{"formula": "BaSn5", "sg": "P6/mmm", "xc": "MACE-MPA-0 (machine-learned potential)", "volume [Å³/atom]": 32}
{"formula": "LiBSnO₄", "sg": "#82", "xc": "PBEsol", "volume [Å³/atom]": 11}
{"formula": "GaAlSb₂", "sg": "#115", "case": "+1.2% (001) biaxial strain", "xc": "rSCAN", "volume [Å³/atom]": 30}
{"formula": "rock salt NaF", "xc": "PET-OMAD-S+D3(BJ) (machine-learned potential)", "volume [Å³/atom]": 12, "observed": "volume = 12.44 Å³/atom (303 K, diffraction)"}
{"formula": "alpha-Hf", "xc": "r2SCAN", "volume [Å³/atom]": 22, "observed": "volume = 22.35 Å³/atom (diffraction)"}
{"formula": "GeSi₃", "sg": "#156", "case": "-1.6% (0001) biaxial strain", "xc": "r2SCAN", "volume [Å³/atom]": 20}
{"formula": "wurtzite BeO", "sg": "P63mc", "xc": "PBEsol", "volume [Å³/atom]": 7, "observed": "volume = 6.90 Å³/atom (diffraction)"}
{"formula": "Li₂CaGeO₄", "sg": "#121", "case": "+3% (001) biaxial strain", "xc": "PBEsol+D3", "volume [Å³/atom]": 11, "observed": "unstrained Li2CaGeO4 (I-42m): volume = 10.89 Å³/atom (diffraction)"}
{"formula": "Heusler YPd₂In", "xc": "LDA", "volume [Å³/atom]": 18}
{"formula": "elpasolite Cs₂AgBiCl₆", "xc": "CHGNet 0.3.0+D3(BJ) (machine-learned potential)", "volume [Å³/atom]": 31, "observed": "volume = 31.43 Å³/atom (293 K, diffraction)"}
{"formula": "TaV", "sg": "Pm-3m", "xc": "PBE", "volume [Å³/atom]": 16}
{"formula": "LiCu₂Ge", "sg": "#225", "xc": "PBEsol", "volume [Å³/atom]": 12, "observed": "volume = 12.78 Å³/atom (diffraction)"}
{"formula": "AlSb", "case": "+4.5% (001) biaxial strain", "xc": "r2SCAN", "volume [Å³/atom]": 31, "observed": "unstrained AlSb (F-43m): volume = 28.86 Å³/atom (diffraction)"}
{"formula": "Lu", "sg": "P63/mmc", "case": "-1% uniaxial strain along [0001]", "xc": "PBEsol", "volume [Å³/atom]": 27, "observed": "unstrained Lu (P63/mmc): volume = 29.69 Å³/atom (diffraction)"}
{"formula": "NiRhAl", "sg": "#156", "xc": "PBEsol", "volume [Å³/atom]": 13}
{"formula": "InGaN2", "sg": "P-4m2", "case": "+2% biaxial strain in the (110) plane", "xc": "PBEsol", "volume [Å³/atom]": 14}
{"formula": "fluorite-type PtGa2", "sg": "Fm-3m", "xc": "PBEsol", "volume [Å³/atom]": 17, "observed": "volume = 17.21 Å³/atom (diffraction)"}
{"formula": "TiSi3C4", "sg": "P-4m2", "case": "-1% biaxial strain in the (001) plane", "xc": "PBEsol", "volume [Å³/atom]": 11}
{"formula": "Nb₃Au", "sg": "#223", "xc": "SevenNet-l3i5 (machine-learned potential)", "volume [Å³/atom]": 18, "observed": "volume = 17.56 Å³/atom (diffraction)"}
{"formula": "Zn₂STe", "sg": "#156", "case": "-2% (0001) biaxial strain", "xc": "PBEsol", "volume [Å³/atom]": 23}
{"formula": "rock-salt TaC", "sg": "Fm-3m", "xc": "PET-MAD-S 1.6 (machine-learned potential)", "volume [Å³/atom]": 11, "observed": "volume = 11.04 Å³/atom (diffraction)"}
{"formula": "TiN", "case": "1.5 GPa", "xc": "PBEsol", "volume [Å³/atom]": 9, "observed": "TiN (Fm-3m) at ambient pressure: volume = 9.49 Å³/atom (diffraction)"}
{"formula": "rock-salt AgBr", "sg": "Fm-3m", "case": "at 4 GPa", "xc": "PBEsol", "volume [Å³/atom]": 21, "observed": "AgBr (Fm-3m) at ambient pressure: volume = 24.04 Å³/atom (diffraction)"}
{"formula": "Al₂PSb", "sg": "#115", "case": "2 GPa", "xc": "PET-OMAD-S+D3(BJ) (machine-learned potential)", "volume [Å³/atom]": 23}